First-principles data

Ge2MnTe4 [R-3m], +0.5% biaxial strain in the (0001) plane
functional: rev-vdW-DF2
total magnetic moment per atom: 0.44 Bohr magnetons per atom

HfZrMoTiO₈ [P222]
functional: PBEsol
total magnetic moment per atom: 0.17 Bohr magnetons per atom

Ca₂MnS₃ [C2/m], under 2 GPa
functional: HSE06
total magnetic moment per atom: 0.00 Bohr magnetons per atom

Fe₆Al₂O [Fm3̄m], spin-parallel state
functional: PBEsol
remark: doubtful
total magnetic moment per atom: 0.86 Bohr magnetons per atom

Fe₂CoCuB₄ [Imm2]
functional: r2SCAN
total magnetic moment per atom: 0.28 Bohr magnetons per atom

MnNiV₂O₇ [C2], -4.5% axial strain in the [001] direction
functional: TASK
remark: not the ground state
total magnetic moment per atom: 0.64 Bohr magnetons per atom

CrNi₈ [I4/mmm]
functional: r2SCAN
total magnetic moment per atom: 0.80 Bohr magnetons per atom
observed: CrNi8 (alloy, Fm-3m): saturation moment per atom = 0.0415 μB (5 K, SQUID magnetometry)

MnPtS₂ [R3̄m]
functional: HSE06
total magnetic moment per atom: 0.60 Bohr magnetons per atom

KPrS₂ [R3̄m], (0001) plane strained biaxially by +1.6%
functional: r2SCAN
total magnetic moment per atom: 0.50 Bohr magnetons per atom

H₄MnAs₃NS₆ [R3], +2.25% biaxial (0001) strain at constant perpendicular cell length
functional: r2SCAN0
total magnetic moment per atom: 0.33 Bohr magnetons per atom

WRu [Pm3̄m], lattice parameters set to TiRu values
functional: PBEsol
total magnetic moment per atom: 0.21 Bohr magnetons per atom

Na2OsCl6 [R-3], -1% biaxial strain in the (0001) plane
functional: r2SCAN+rVV10
total magnetic moment per atom: 0.22 Bohr magnetons per atom

Co5AlSi4 [P4/mmm]
functional: OFR2
total magnetic moment per atom: 0.38 Bohr magnetons per atom

MnPt₇ [I4/mmm], uniaxial ε_[001] = +2.25%, ε⊥ = 0
functional: PBEsol
total magnetic moment per atom: 0.00 Bohr magnetons per atom

NpCu₄Al₈ [I4/mmm], (001) plane strained biaxially by +4.5%
functional: PBEsol
remark: doubtful
total magnetic moment per atom: 0.33 Bohr magnetons per atom

MnRu2Ga [R-3m]
functional: HSE06
total magnetic moment per atom: 0.00 Bohr magnetons per atom

Lu₂CoCuO₆ [R3̄]
functional: r2SCAN
total magnetic moment per atom: 0.20 Bohr magnetons per atom

Cd2FeHgTe4 [Pmm2], +0.75% uniaxial strain along [010]
functional: HSE06
total magnetic moment per atom: 0.00 Bohr magnetons per atom

Co₄Rh [I4/m]
functional: PBEsol+SOC
total magnetic moment per atom: 1.52 Bohr magnetons per atom

MoAu₅ [P2/m], +1.6% biaxial (001) strain at constant perpendicular cell length
functional: HISS
total magnetic moment per atom: 0.00 Bohr magnetons per atom

LaMnNP [P4/nmm], +3% biaxial (001) strain at constant perpendicular cell length
functional: PBEsol
total magnetic moment per atom: 0.33 Bohr magnetons per atom

La₂Fe₂O₃S₂ [I4/mmm], in the ferromagnetic phase
functional: HSE06
total magnetic moment per atom: 0.89 Bohr magnetons per atom

Co₃Pt₂ [P3̄m1], +1.5% biaxial (0001) strain at constant perpendicular cell length
functional: AM05
total magnetic moment per atom: 1.10 Bohr magnetons per atom

LaIrBiO₆ [P3̄1c]
functional: PBEsol+SOC
total magnetic moment per atom: 0.01 Bohr magnetons per atom